DFT results

Within HSE06+BSE, TiP$_2$O$_6$F$_2$ (No. 164) (-0.75% (0001) biaxial strain) is found to have an E$_b$ (lowest direct exciton) of 1.395 eV, an energy of the first bright exciton of 3.363 eV and a n(589 nm) with excitonic effects of 1.839.

CsKSe (No. 216) was studied in HSE06+BSE, where its E$_b$ (lowest direct exciton) equals 0.598 eV and its energy of the first bright exciton equals 2.486 eV.

Within HSE06+BSE, sodium peroxide (No. 189) is found to have an E$_b$ (lowest direct exciton) of 3.468 eV.

Within G0W0+BSE, Rb4HCl3 (Pm-3m) is found to have an E$_b$ (lowest direct exciton) of 1.431 eV, an energy of the first bright exciton of 5.164 eV and a n(589 nm) with excitonic effects of 1.626.

scandium oxyfluoride (No. 216) was studied in HSE06+BSE, where its E$_b$ (lowest direct exciton) equals 1.116 eV, its energy of the first bright exciton equals 6.008 eV and its n(589 nm) with excitonic effects equals 2.105.

Within HSE06+BSE, CsO$_3$Cl (No. 160) is found to have an E$_b$ (lowest direct exciton) of 3.026 eV, an energy of the first bright exciton of 4.975 eV and a n(589 nm) with excitonic effects of 1.659. Experiment gives it a refractive index of 1.587 (powder, at 589 nm, in the basal plane, grain immersion in white light).

BaMg$_2$O$_3$ (No. 71) (P = 12 GPa) was studied in G0W0+BSE, where its E$_b$ (lowest direct exciton) equals 0.591 eV and its n(589 nm) with excitonic effects equals 1.976.

Na$_2$GeMoN$_4$ (No. 82) was studied in HSE06+BSE, where its E$_b$ (lowest direct exciton) equals 0.513 eV and its energy of the first bright exciton equals 2.569 eV.

LiAl$_2$NbO$_6$ (No. 146) was studied in HSE06+BSE, where its E$_b$ (lowest direct exciton) equals 1.128 eV, its energy of the first bright exciton equals 4.162 eV and its n(589 nm) with excitonic effects equals 2.112.

krypton (No. 223) (P = 1.5 GPa) was studied in HSE06+BSE, where its E$_b$ (lowest direct exciton) equals 1.389 eV, its energy of the first bright exciton equals 7.038 eV and its n(589 nm) with excitonic effects equals 1.579. When Kr (solid, Fm-3m) is measured, the exciton binding energy is 1.53 eV (depends on the exciton model applied). When Kr (solid, Fm-3m) at ambient pressure is measured, the refractive index is 1.367 (at 589 nm, 67 K).

Ca$_2$AuO$_2$Cl (No. 166) was studied in HSE06+BSE, where its E$_b$ (lowest direct exciton) equals 0.910 eV, its energy of the first bright exciton equals 3.318 eV and its n(589 nm) with excitonic effects equals 2.171.

germania (No. 5) was studied in HSE06+BSE, where its E$_b$ (lowest direct exciton) equals 1.060 eV, its energy of the first bright exciton equals 4.833 eV and its n(589 nm) with excitonic effects equals 1.726. In the lab, GeO2 (amorphous) shows a refractive index of 1.616 (at 589 nm).

Ca$_2$VAsO$_7$ (No. 8) (uniaxial [100] strain of +0.5%) was studied in HSE06+BSE, where its E$_b$ (lowest direct exciton) equals 2.558 eV, its energy of the first bright exciton equals 3.452 eV and its n(589 nm) with excitonic effects equals 1.873.

Within HSE06+BSE, Ca$_3$P$_2$O$_8$ (No. 12) is found to have an E$_b$ (lowest direct exciton) of 0.825 eV and a n(589 nm) with excitonic effects of 1.816. Experiment gives Ca3P2O8 (phase not stated) a refractive index of 1.629 (at 589 nm).

lutetium orthovanadate (No. 63) was studied in HSE06+BSE (remark: doubtful), where its E$_b$ (lowest direct exciton) equals 1.566 eV, its energy of the first bright exciton equals 3.548 eV and its n(589 nm) with excitonic effects equals 2.051.

Within HSE06+BSE, A-type lanthana ([11$\bar{2}$0] axis strained by +3%, remaining dimensions unchanged) (remark: doubtful) is found to have an E$_b$ (lowest direct exciton) of 0.518 eV and a n(589 nm) with excitonic effects of 2.199. When unstrained La2O3 (P-3m1) is measured, the refractive index is 1.89 (at 2000 nm).

Within HSE06+BSE, silica (No. 20) (uniaxial [001] strain of +1.5%) is found to have an E$_b$ (lowest direct exciton) of 1.343 eV and a n(589 nm) with excitonic effects of 1.550. Experimentally, unstrained SiO2 (quartz) has a refractive index of 1.544 (at 589 nm, single tabulated index). Experimentally, unstrained SiO2 (α-quartz, P3121) has an exciton binding energy of 0.6 eV (single crystal, approximate, absorption edge minus first exciton peak).

Within HSE06+BSE, niobium(V) oxide (No. 12) (remark: doubtful: a label or description may not fit the structure that was computed) is found to have an E$_b$ (lowest direct exciton) of 0.633 eV, an energy of the first bright exciton of 3.502 eV and a n(589 nm) with excitonic effects of 2.246. Experimentally, Nb2O5 (B, C2/c) has a refractive index of 2.64 (at 632.8 nm).

wolframite-type magnesium molybdate (No. 13) (-2.4% (001) biaxial strain) was studied in HSE06+BSE, where its E$_b$ (lowest direct exciton) equals 0.762 eV, its energy of the first bright exciton equals 3.343 eV and its n(589 nm) with excitonic effects equals 2.398. When unstrained MgMoO4 (C2/m) is measured, the refractive index is 1.84 (powder, at 589 nm, greatest principal value, grain immersion in white light).

calcium carbide (No. 136) was studied in HSE06+BSE, where its E$_b$ (lowest direct exciton) equals 0.512 eV and its n(589 nm) with excitonic effects equals 2.008. Measurements on CaC2 (I4/mmm) find a refractive index of 1.75.

LaCN$_2$F (No. 11) was studied in HSE06+BSE (remark: doubtful), where its E$_b$ (lowest direct exciton) equals 0.585 eV, its energy of the first bright exciton equals 3.982 eV and its n(589 nm) with excitonic effects equals 2.154.

Within HSE06+BSE, tetragonal zircon BiVO4 (I41/amd) (+1.6% uniaxial strain along [100]) is found to have an E$_b$ (lowest direct exciton) of 0.486 eV, an energy of the first bright exciton of 3.514 eV and a n(589 nm) with excitonic effects of 2.510. In experiments on unstrained BiVO4 (phase not stated), the refractive index is 2.45 (at 670 nm, mean index).

InNbO4 (P2/c) was studied in HSE06+BSE, where its E$_b$ (lowest direct exciton) equals 0.545 eV, its energy of the first bright exciton equals 4.530 eV and its n(589 nm) with excitonic effects equals 2.304.

cesium azide (No. 166) was studied in G0W0+BSE, where its E$_b$ (lowest direct exciton) equals 3.466 eV, its energy of the first bright exciton equals 5.727 eV and its n(589 nm) with excitonic effects equals 1.538.

CaN$_2$Cl$_2$ (No. 12) (+2.4% biaxial (001) strain at constant perpendicular cell length) was studied in G0W0+BSE (remark: doubtful: the result may have an error that comes from the set-up or the analysis), where its E$_b$ (lowest direct exciton) equals 3.870 eV.

Within HSE06+BSE, rhombohedral YLi2RbCl6 (R-3) (at 4 GPa) is found to have an E$_b$ (lowest direct exciton) of 1.712 eV, an energy of the first bright exciton of 5.267 eV and a n(589 nm) with excitonic effects of 1.816.

lithium zinc phosphate (No. 82) (uniaxial [100] strain of +0.5%) was studied in HSE06+BSE, where its E$_b$ (lowest direct exciton) equals 1.262 eV, its energy of the first bright exciton equals 5.879 eV and its n(589 nm) with excitonic effects equals 1.696.

Within HSE06+BSE, gallium tantalate (No. 216) is found to have an E$_b$ (lowest direct exciton) of 1.741 eV, an energy of the first bright exciton of 4.863 eV and a n(589 nm) with excitonic effects of 1.673.

Within G0W0+BSE, SrSb$_2$SnO$_6$ (No. 146) is found to have an E$_b$ (lowest direct exciton) of 0.585 eV, an energy of the first bright exciton of 4.013 eV and a n(589 nm) with excitonic effects of 2.175.

MgLa$_2$TiO$_6$ (No. 148) was studied in HSE06+BSE (remark: doubtful), where its E$_b$ (lowest direct exciton) equals 0.724 eV, its energy of the first bright exciton equals 4.416 eV and its n(589 nm) with excitonic effects equals 2.277.

Within HSE06+BSE, tantala (No. 12) (-1% (100) biaxial strain) is found to have an E$_b$ (lowest direct exciton) of 0.735 eV, an energy of the first bright exciton of 3.626 eV and a n(589 nm) with excitonic effects of 2.170. Experimentally, unstrained Ta2O5 (phase not stated) has a refractive index of 2.28 (at 400 nm).

Within HSE06+BSE, aluminum arsenate (No. 216) is found to have an E$_b$ (lowest direct exciton) of 1.976 eV and a n(589 nm) with excitonic effects of 1.529. In the lab, AlAsO4 (trigonal, P3121) shows a refractive index of 1.596 (at 589.6 nm).